Calculated properties

1. Ga2AlP2As (space group P3m1), (11-20) surface, 7.8 Å film: HSE06@PBE calculated Eg 1.85 eV
2. AgP₂BiSe₆ (space group R3̄), isolated sheet, 1-layer-thick film: HSE06@PBE calculated Eg 2.53 eV [measured: bulk AgP2BiSe6 (R-3): band gap 1.44 eV (single crystal, optical transmission)]